{"formula": "ScCu2Al", "sg": "Fm-3m", "case": "(110) surface, 8.7 Å film", "xc": "rVV10", "remark": "doubtful: it includes the strain energy of another functional's geometry", "E_surf [J/m²]": 1.61}
{"formula": "(11-20)-oriented SrMgAu2Zn2 surface", "sg": "P-3m1, no. 164", "case": "6.7 Å slab", "xc": "rMS-RPBEl", "WF [eV]": 3.37}
{"formula": "Y4RuPt3", "sg": "P4/mmm, no. 123", "case": "neutral platinum vacancy (V_Pt) (site 2 of 2), simulation box of 32 atoms", "xc": "HSE06", "electronic DOS in a window of about ±0.4 eV centered on the Fermi energy [states/eV per atom]": 0.398}
{"formula": "Hf2Zr4GaSb2", "sg": "Amm2, no. 38", "xc": "HSE06", "electronic DOS in a window of about ±0.4 eV centered on the Fermi energy [states/eV per atom]": 0.299, "energy relative to the composition-weighted average of Hf6GaSb2 and Zr6GaSb2 in their P-62m forms [meV/atom]": -28.32}
{"formula": "ZrMnGe", "sg": "I4/mmm, no. 139", "xc": "PBEsol", "single-crystal elastic constant C13 [GPa]": 102.4, "single-crystal elastic constant C33 [GPa]": 258.5, "single-crystal elastic constant C44 [GPa]": 83.18, "largest on-site spin moment [μ_B]": 1.900, "Poisson's ratio from the Hill-averaged bulk and shear moduli": 0.265, "polycrystalline longitudinal sound velocity [km s⁻¹]": 5.962}
{"formula": "TlSbSe2", "sg": "P1, no. 1", "case": "neutral selenium vacancy (V_Se) (site 3 of 4), 32-atom supercell, referenced to the pure elements", "xc": "r²SCAN", "remark": "doubtful: it includes the strain energy of another functional's geometry", "E_form [eV]": 1.40}
{"formula": "(111)-oriented Ba2OsH6 surface", "sg": "Fm-3m, no. 225", "case": "13.8 Å slab", "xc": "rVV10", "remark": "doubtful: it includes the strain energy of another functional's geometry", "E_surf [J/m²]": 0.54}
{"formula": "ordered Sn0.25Ge0.75Se2", "sg": "C2, no. 5", "case": "iodine-for-selenium substitution (I_Se) (site 4 of 4), substituted fraction x = 1/24", "xc": "PBEsol", "energy of substitution [eV]": 0.56}
{"formula": "BaPb2I6", "sg": "R-3m", "xc": "OFR2", "calculated largest eigenvalue gap in the neighborhood of the Fermi level [eV]": 2.359, "calculated E_gap (HOMO-LUMO) [eV]": 2.359}
{"formula": "magnesium ditantalate", "sg": "P42/mnm, no. 136", "experiment": "band gap = 4.28 eV (absorption edge in optical transmission)", "xc": "PBEsol0", "calculated largest eigenvalue gap in the neighborhood of the Fermi level [eV]": 5.119, "calculated E_gap (HOMO-LUMO) [eV]": 5.119}
{"formula": "Co4Fe4PdPt3Ni4", "sg": "C2/m, no. 12", "xc": "PET-OMat-S (machine-learned potential)", "isotropic aggregate VS [km s⁻¹]": 2.808, "ΘD (elastic) [K]": 401.0}
{"formula": "(11-20)-oriented NaBeSb surface", "sg": "P63/mmc, no. 194", "case": "6.2 Å slab", "xc": "HSE06", "calculated VBM–CBM gap [eV]": 1.46}
{"formula": "CdHgZn3Te5", "sg": "P1", "case": "neutral Te interstitial, 30-atom cell, from the pure elements", "xc": "r²SCAN", "E_form [eV]": 2.06}
{"formula": "(10-10)-oriented CrPdP surface", "sg": "P-62m, no. 189", "case": "21.9 Å slab", "xc": "HISS", "magnetic moment per atom [μ_B/atom]": 1.09}
{"formula": "(100)-oriented Mg2CdZn2S5 surface", "sg": "I-4m2, no. 119", "case": "7.8 Å slab", "xc": "HSE06", "electron affinity [eV]": 3.33}
{"formula": "Sc3O", "sg": "P63/mcm, no. 193", "case": "neutral carbon interstitial (C_i), simulation box of 24 atoms", "xc": "r²SCAN", "electronic DOS in a window of about ±0.4 eV centered on the Fermi energy [states/eV per atom]": 0.963}
{"formula": "Sr2Pt3Sn", "sg": "R-3m, no. 166", "case": "barium-for-strontium substitution (Ba_Sr), substituted fraction x = 1/8", "xc": "vdW-DF-C09", "electronic DOS in a window of about ±0.4 eV centered on the Fermi energy [states/eV per atom]": 0.453}
{"formula": "Y2PdIn8", "sg": "P4/mmm, no. 123", "case": "gallium-for-indium substitution (Ga_In) (site 1 of 3), substituted fraction x = 1/24", "xc": "SG4", "electronic DOS in a window of about ±0.4 eV centered on the Fermi energy [states/eV per atom]": 0.369}
{"formula": "Ti3GaO", "sg": "Cmcm, no. 63", "case": "molybdenum-for-titanium substitution (Mo_Ti) (site 2 of 2), substituted fraction x = 1/18", "xc": "OFR2", "electronic DOS in a window of about ±0.4 eV centered on the Fermi energy [states/eV per atom]": 0.634}
{"formula": "(100)-oriented ordered Mg0.75Zn0.25O surface", "sg": "Imm2, no. 44", "case": "7.0 Å slab", "xc": "r2SCAN+D3(BJ)", "ionisation energy [eV]": 5.27}
{"formula": "Al4P2BiAs", "sg": "I-4", "xc": "B3PW91", "volume per atom [Å^3/atom]": 23.6}
{"formula": "HfMo3S4Te2Se2", "sg": "Cm", "xc": "MS1", "remark": "doubtful: it includes the strain energy of another functional's geometry", "energy relative to the composition-weighted average of Hf2S2TeSe and Mo2S2TeSe in their Imm2 forms [meV/atom]": 31.10}
{"formula": "ScAlN2", "sg": "P4/nmm", "case": "(101) surface, 11.5 Å film", "xc": "HSEsol", "electron affinity [eV]": 2.51}
{"formula": "argutite (germanium(IV) oxide)", "case": "platinum-for-germanium substitution (Pt_Ge), substituted fraction x = 1/8", "xc": "GAM", "energy of substitution [eV]": 3.85}